Calculated properties

Q: What does SevenNet-0 (machine-learned potential) give for Nb8Cd (No. 139)?
A: The energy of formation is 0.1 eV/atom.

Q: What does GGA-PBEsol give for Pb4SSe2Te (No. 160)?
A: The computed smallest direct gap is 0.305 eV.

Q: What does HSE give for Cs4RbAuO2S (No. 123)?
A: The computed smallest direct gap is 2.413 eV.

Q: What does SevenNet-0 (machine-learned potential) give for Hf5BSn3 (No. 193)?
A: The elastic constant C44 is 43.91 GPa, the Poisson's ratio (Hill average) is 0.328, the longitudinal speed of sound in a polycrystal is 3.918 km/s, the transverse speed of sound in a polycrystal is 1.982 km/s and the elastic Debye temperature is 243.2 K.

Q: What does PET-OMAD-S (machine-learned potential) give for LaAg6Si2 (No. 123) (remark: without LO-TO splitting)?
A: The top optical phonon is 400 cm-1.

Q: What does AM05 give for AmP (No. 225)?
A: The density of states within about 0.2 eV of the Fermi level is 1.562 states/eV per atom, the mean Fermi velocity is 1.677 10⁵ m/s, the spin polarisation near the Fermi level is 98.80 % and the largest spin moment on one atom is 5.728 μB.

Q: What does HSE give for MnFe4Pt3 (No. 6)?
A: The net moment is 0.0 μB/atom.

Task: estimate the GGA-PBEsol result for ZrVSi2O7 (No. 5) (spins ferromagnetic).
Answer: largest spin moment on one atom 2.497 μB

Task: estimate the PET-OMat-S (machine-learned potential) result for CoPtNi2Si5 (No. 156).
Answer: elastic constant C44 45.46 GPa, Poisson's ratio (Hill average) 0.405, longitudinal speed of sound in a polycrystal 5.274 km/s, transverse speed of sound in a polycrystal 2.108 km/s and elastic Debye temperature 297.6 K

Task: estimate the GGA-PBEsol result for V2RuNi3 (No. 123) (remark: without LO-TO splitting).
Answer: top optical phonon 275 cm-1

Task: estimate the HSE result for Co2Pt3Ni2 (No. 107).
Answer: density of states within about 0.2 eV of the Fermi level 0.365 states/eV per atom, spin polarisation near the Fermi level -34.32 % and largest spin moment on one atom 2.370 μB

Task: estimate the HSEsol result for Hf5Mn4Cu (No. 123) (+2.4% uniaxial strain along [110], other dimensions held).
Answer: computed band gap 0.0 eV

Q: What does GGA-PBEsol give for MgCd2Y3Au2Ag (Amm2) (Amm2 order with 67% unlike pairs)?
A: The density of states within about 0.4 eV of the Fermi level is 0.664 states/eV per atom.

Q: What does r²SCAN give for Ca3Fe2O5I2 (No. 139)?
A: The spin polarisation near the Fermi level is -57.13 % and the largest spin moment on one atom is 3.964 μB.

Task: estimate the r²SCAN result for Na2NiPbO4 (No. 10) (remark: doubtful).
Answer: hole mass (harmonic mean over directions) 1.778 m_e

Q: What does CHGNet 0.3.0+D3(BJ) (machine-learned potential) give for laitakarite (Bi4Se3) (No. 166) (+1% biaxial strain in the (10-10) plane)?
A: The volume is 30 Å³/atom.
Experimentally, unstrained Bi4Se3 (R-3m) has a volume of 30.08 Å³/atom (diffraction).

Task: estimate the GGA-PBEsol result for CsHgTlCl6 (No. 149).
Answer: bulk modulus 15 GPa

Q: What does GGA-PBEsol give for Fe5Co3PtNi (P4mm) (-1.5% uniaxial strain along [110])?
A: The net moment is 1.9 μB/atom.

Task: estimate the rev-vdW-DF2 result for Sc4SSe3Te2 (No. 160).
Answer: energy of formation -1.6 eV/atom

Task: estimate the HSE result for VGe2 (P6222).
Answer: volume 14 Å³/atom

Task: estimate the MACE-MPA-0 (machine-learned potential) result for V2Cu3Pd3 (No. 69) (remark: without LO-TO splitting).
Answer: top optical phonon 233 cm-1

Task: estimate the optB88-vdW result for 1T-NbSe2 (-1.2% uniaxial strain along [11-20]).
Answer: volume 22 Å³/atom
In the lab, unstrained NbSe2 (P-6m2) shows a volume of 22.24 Å³/atom (diffraction).

Task: estimate the GGA-PBEsol result for NbW2AgAl5 (No. 5) (+0.5% biaxial strain in the (100) plane) (remark: doubtful: it relaxed to a cell whose proportions differ from the given one's by over 8%).
Answer: volume 16 Å³/atom

Q: What does PBEsol+DMFT give for RuCo2NiPtAl5 (No. 38)?
A: The largest lasting moment of a d shell in the paramagnet is 0.255 μB, the largest instantaneous moment of a d shell is 1.347 μB and the mass enhancement of the quasiparticles is 1.337.